Compound  Symmetry  Case  Theory  Incompressibility [GPa]  observed
KAgH2O2  Pma2  -  SevenNet-0 (machine-learned potential)  25  -
ordered BiIn0.5Ga0.5O3  P-6m2  -  SevenNet-0+D3(BJ) (machine-learned potential)  143  -
AuPd3Sn4  C2/m  -  MACE-MPA-0 (machine-learned potential)  86  -
LiSbSe2  R-3m  -  PET-MAD-S 1.6 (machine-learned potential)  39  -
niobium (Nb)  Im-3m  -  PBEsol  184  bulk modulus 171 GPa (isothermal, K' fixed at ultrasonic value, high-pressure X-ray diffraction)
YTaBr7F  P1  -  SevenNet-l3i5+D3(BJ) (machine-learned potential)  12  -
ordered Ba0.5Ca0.5Mg2Bi2  P2/m  -  PET-OMat-S (machine-learned potential)  32  -
RhCoAl2  P4/mmm  -  MACE-MPA-0 (machine-learned potential)  196  -
potassium phosphide (K3P)  P6_3/mmc  -  PBE  14  -
YAlAs2  P4/mmm  on the lattice of ScAlAs2  LDA  130  -
titanium disulfide (TiS2)  P6_3mc  -  optB88-vdW  44  TiS2 (P-3m1): bulk modulus 45.9 GPa (by x-ray diffraction under pressure)
Sn2GePb  P3m1  -  PET-OMAD-S (machine-learned potential)  40  -